SrCo2ZrO6 (space group P4/mmm) (at 9 GPa) was studied in PBEsol, where its lattice constant a equals 3.604 Å, its lattice constant c equals 7.427 Å, its density equals 6.761 g/cm³, its mean distance to the nearest neighbour equals 1.962 Å, its shortest distance from O to its first shell of neighbours equals 1.833 Å and its longest distance from O to its first shell of neighbours equals 1.862 Å.
Within r2SCAN, KScNb2O6 (space group P4/mmm) is found to have a lattice constant a of 3.994 Å, a lattice constant c of 7.886 Å, a density of 4.828 g/cm³ and a mean distance to the nearest neighbour of 2.133 Å.
brookite TiO2 (space group Pbca) was studied in PBEsol, where its lattice constant a equals 5.122 Å, its lattice constant b equals 9.171 Å, its lattice constant c equals 5.442 Å, its density equals 4.151 g/cm³ and its mean distance to the nearest neighbour equals 1.876 Å. Measurements on it find a = 5.145, b = 9.184, c = 5.447 Å (diffraction, on the paper's own axes) and a density of 4.17 g/cm³ (brookite, given as relative density).
Ge5C7 (space group P3m1) (at 2 GPa) was studied in rVV10, where its lattice constant a equals 2.965 Å, its lattice constant c equals 18.46 Å, its density equals 5.285 g/cm³, its mean distance to the nearest neighbour equals 1.819 Å, its shortest distance from Ge to its first shell of neighbours equals 1.908 Å and its longest distance from Ge to its first shell of neighbours equals 2.565 Å.
Within PBEsol, GeBiSbTe4 (space group I-4m2) is found to have a lattice constant a of 6.066 Å, a lattice constant c of 12.02 Å, a density of 6.862 g/cm³ and a mean distance to the nearest neighbour of 2.979 Å.
Li8GeO6 (space group P6_3cm) (+1% uniaxial strain along [1-100]) was studied in PBEsol, where its lattice constant a equals 5.519 Å, its lattice constant c equals 10.68 Å, its density equals 2.659 g/cm³, its mean distance to the nearest neighbour equals 1.882 Å, its shortest distance from Ge to its first shell of neighbours equals 1.761 Å and its longest distance from Ge to its first shell of neighbours equals 1.804 Å. Measurements on unstrained Li8GeO6 (P63cm) find a = 5.501, c = 10.722 Å (diffraction).
Within r2SCAN, ordered KCl0.5Br0.5 (space group R-3m) is found to have a lattice constant a of 4.557 Å, a lattice constant c of 22.36 Å, a density of 2.398 g/cm³, a mean distance to the nearest neighbour of 3.199 Å, a shortest distance from K to its first shell of neighbours of 3.173 Å and a longest distance from K to its first shell of neighbours of 3.276 Å.
Within PBE, t-Te is found to have a lattice constant a of 4.516 Å, a lattice constant c of 5.954 Å, a density of 6.045 g/cm³, a mean distance to the nearest neighbour of 2.891 Å, a shortest distance from Te to its first shell of neighbours of 2.891 Å and a longest distance from Te to its first shell of neighbours of 2.891 Å. In experiments on it, a = 4.456, c = 5.927 Å (hexagonal A8, 293 K) and the density is 6.23 g/cm³ (A8, X-ray).
TaTi3Si4 (space group Pmmm) was studied in PBEsol, where its lattice constant a equals 3.554 Å, its lattice constant b equals 4.314 Å, its lattice constant c equals 7.557 Å, its density equals 6.261 g/cm³, its mean distance to the nearest neighbour equals 2.586 Å and its shortest distance from Si to its first shell of neighbours equals 2.567 Å.
ordered Ge0.25Si0.75O2 (space group Cmmm) (+3% biaxial strain in the (010) plane) was studied in PBE, where its lattice constant a equals 6.231 Å, its lattice constant b equals 6.053 Å, its lattice constant c equals 5.659 Å, its density equals 4.433 g/cm³, its mean distance to the nearest neighbour equals 1.824 Å and its shortest distance from Ge to its first shell of neighbours equals 1.913 Å.
Within PBEsol, ordered SrHf0.5Ti0.5O3 (space group P4/mmm) (+1.5% biaxial strain in the (110) plane) is found to have a lattice constant a of 5.662 Å, a lattice constant c of 4.079 Å, a density of 6.319 g/cm³, a mean distance to the nearest neighbour of 2.150 Å, a shortest distance from Sr to its first shell of neighbours of 2.831 Å and a longest distance from Sr to its first shell of neighbours of 2.874 Å.
ordered Si0.5Ge0.125Sn0.375 (space group P2) was studied in r2SCAN, where its lattice constant a equals 5.867 Å, its lattice constant b equals 5.922 Å, its lattice constant c equals 5.878 Å, its density equals 4.400 g/cm³, its mean distance to the nearest neighbour equals 2.488 Å and its β of the conventional cell equals 90.36 °.